Simulation summary

- MgCu2-type Zn$_2$Zr: GGA-PBEsol resistivity ρ at 300 K 68 μΩ·cm
- zinc-blende BP [F$\bar{4}$3m], (001) in-plane biaxial strain of -3%: GW (G0W0 from PBE) computed band gap 1.5 eV [measured: unstrained BP (F-43m): band gap 2.1 eV]
- AuRh$_3$Mg$_4$ [Im$\bar{3}$m]: r²SCAN volume 15 Å^3/atom
- ZnKSb [P6$_3$/mmc]: GGA-PBEsol (remark: doubtful) cell length c 10.44 Å [measured: a = 4.54, c = 10.5 Å (diffraction)]
- NbHf$_3$C$_4$ [Pm$\bar{3}$m]: DFT-LDA volume 12 Å^3/atom
- B2 CsI: GGA-PBE volume 48 Å^3/atom [measured: volume 47.62 Å³/atom (diffraction)]
- LiAlO2 [I41/amd]: HSE06@PBE computed band gap 8.1 eV
- HgBr$_2$ [R$\bar{3}$m]: PBE+D3(BJ) computed band gap 1.5 eV [measured: HgBr2 (Cmc21): band gap 3.3 eV]
- alpha-Ta2C [P-3m1], +1% uniaxial strain along [0001]: GGA-PBEsol computed band gap 0.0 eV [measured: unstrained Ta2C (P-3m1): band gap 0 eV (a metal, no gap)]
- NiTiGe [F$\bar{4}$3m], cell parameters taken from TiNiSb: GGA-PBEsol largest local spin magnetic moment μ$_{spin}$ 0.000 μB
- Nb$_2$CIn MAX phase: GGA-PBEsol resistivity ρ at 300 K 21 μΩ·cm
- AlB2-type TiB$_2$ [P6/mmm], at 3 GPa: r²SCAN ρ$_0$ × λ (∥ c) 27.57 10⁻¹⁶ Ω m²
- ordered Mg$_{0.5}$Zn$_{0.5}$Se [R$\bar{3}$m], strained +3.38% in shear between [11$\bar{2}$0] and [0001]: r²SCAN computed minimum direct band gap 1.106 eV
- O3-ScNaO$_2$: GW (G0W0 from PBE) computed band gap 6.5 eV
- half-Heusler PtHfGe: GW (G0W0 from PBEsol) computed band gap 1.5 eV
- Ti$_2$TaC$_2$N [P$\bar{3}$m1]: PET-OMat-S (machine-learned potential) (remark: without LO-TO splitting) highest Γ-point phonon frequency 648 cm^-1
- ZnNaF$_3$ [Pm$\bar{3}$m]: HSE06@PBE computed minimum direct band gap 7.615 eV
- chalcopyrite NaPN2 [I-42d], +3% biaxial strain in the (001) plane: PET-OMAD-S (machine-learned potential) volume 11 Å^3/atom [measured: unstrained NaPN2 (I-42d): volume 10.78 Å³/atom (diffraction)]
- ZrSiC2 [P3m1]: HSE06@PBE computed minimum direct band gap 1.578 eV
- TaO [Pm$\bar{3}$m]: GGA-PBEsol (remark: without LO-TO splitting) highest Γ-point phonon frequency 529 cm^-1
- δ-AuSn [P63/mmc], +3% biaxial strain in the (11-20) plane: GGA-PBEsol λ 0.514, electronic mean free path ℓ at 300 K 9.923 nm
- Sr$_2$NH [R$\bar{3}$m], [11$\bar{2}$0] axis strained uniaxially by -1.2%: GGA-PBEsol volume 19 Å^3/atom
- Hf2TiCN2 [P3m1]: r²SCAN bulk modulus K 257 GPa
- ordered Al$_{0.5}$Ga$_{0.5}$P [P$\bar{4}$m2]: PET-OMAD-S (machine-learned potential) volume 20 Å^3/atom
- beta1-Ni$_3$Si, ε = +1.6% along [111], all other strain components zero: PET-MAD-S 1.6 (machine-learned potential) (remark: without LO-TO splitting) highest Γ-point phonon frequency 321 cm^-1
- AlCl3 [R-3c]: HSE06@PBE computed minimum direct band gap 4.793 eV
- SrGaGeH [P3m1]: DFT-LDA computed band gap 0.4 eV
- RuRh [P3m1]: SevenNet-0 (machine-learned potential) volume 14 Å^3/atom
- Ca3PCl3 [Pm-3m], -3% biaxial strain in the (001) plane: DFT-LDA computed band gap 1.4 eV
- IrO2 [P42/mnm], at 9 GPa: DFT-LDA average DOS within approximately ±0.2 eV of the Fermi level 0.435 states/eV per atom
- BN [P$\bar{6}$m2], (0001) in-plane biaxial strain of -4.5%: rev-vdW-DF2 volume 8 Å^3/atom [measured: unstrained BN (F-43m): volume 5.91 Å³/atom (diffraction)]
- InAlCdSe$_4$ [I$\bar{4}$]: GGA-PBEsol directionally averaged hole effective mass (harmonic mean) 0.315 mₑ, Voigt–Reuss–Hill shear modulus 18.33 GPa, E$_{VRH}$ 46.43 GPa, elastic stiffness c11 47.25 GPa, elastic stiffness c12 26.20 GPa, elastic stiffness c13 25.69 GPa